First-principles data

formula; space group; method; ΔH_f [eV/atom]; measured
beta-sodium disulfide; -; PET-OMATPES (a learned potential that was trained on r2SCAN), at its own relaxed structure and not DFT's; -1.01; formation enthalpy = -398 kJ/mol (powder, 298.15 K, experimental value quoted from the National Bureau of Standards tables)
Ca2Fe2O5; Pnma; BLYP; -2.24; formation enthalpy = -2133.8 kJ/mol (298 K)